{"compound": "Sc2ZrN2", "space_group": "R-3m", "method": "HSE06+D3(BJ)", "computed bandgap [eV]": 0.00}
{"compound": "Cd3Zn2S3Se2", "space_group": "R3m", "method": "HSE06", "computed bandgap [eV]": 2.16}
{"compound": "Hf2IrCo3", "space_group": "R-3m", "method": "PBEsol+SOC", "mean density of states in a window of roughly ±0.2 eV centred on EF [states/eV per atom]": 1.182, "maximum spin magnetic moment on a single atom [μB]": 1.024, "maximum absolute local orbital moment [μB]": 0.068}
{"compound": "B3Al4P3As4", "space_group": "R3m", "method": "HSE06", "computed bandgap [eV]": 1.27}
{"compound": "SrLu2S2H4", "space_group": "I4/mmm", "system": "uniaxial [100] strain of +1%, laterally clamped", "method": "HSE06", "computed bandgap [eV]": 1.26}
{"compound": "TaNb6Au", "space_group": "Pm-3", "method": "BEEF-vdW", "remark": "doubtful: the average over energy may be far from the value at the Fermi level itself, and can even change the other way", "mean density of states in a window of roughly ±0.2 eV centred on EF [states/eV per atom]": 1.386}
{"compound": "In4AlP4Bi", "space_group": "Imm2", "method": "PET-OMat-S (machine-learned potential)", "remark": "without LO-TO splitting", "maximum zone-center phonon frequency (no LO-TO splitting) [cm^-1]": 377}
{"compound": "Rh2Sn3Pb", "space_group": "Fmm2", "method": "LDA", "mean density of states in a window of roughly ±0.2 eV centred on EF [states/eV per atom]": 0.443}
{"compound": "AgCl", "space_group": "P63/mmc", "method": "PBEsol", "remark": "without LO-TO splitting", "maximum zone-center phonon frequency (no LO-TO splitting) [cm^-1]": 228, "measured": "AgCl (Fm-3m): highest zone-centre phonon = 105 cm⁻¹ (290 K, far-infrared reflection)"}
{"compound": "KTl2Br3", "space_group": "Immm", "method": "PBEsol", "atomic volume [Å³ per atom]": 35.2}
{"compound": "RbScGeBr5Cl", "space_group": "P1", "method": "PET-OMat-S (machine-learned potential)", "formation enthalpy [eV atom⁻¹]": -1.59}
{"compound": "Cs2ClBr", "space_group": "P4/mmm", "method": "LDA", "atomic volume [Å³ per atom]": 40.9}
{"compound": "Ca2VI6", "space_group": "P-31m", "method": "rVV10", "bulk modulus K [GPa]": 17}
{"compound": "SrCdIn", "space_group": "C2/m", "method": "HISS", "mean density of states in a window of roughly ±0.2 eV centred on EF [states/eV per atom]": 0.345}
{"compound": "Cu2AlBSe4", "space_group": "I-4", "method": "WC", "computed bandgap [eV]": 1.34}
{"compound": "TiTaWCu", "space_group": "F-43m", "method": "PBEsol", "lowest zone-center optical phonon frequency (negative if imaginary) [cm^-1]": 166.5, "electron-phonon coupling parameter": 0.506, "mean free path le of conduction electrons at 300 K [nm]": 3.576}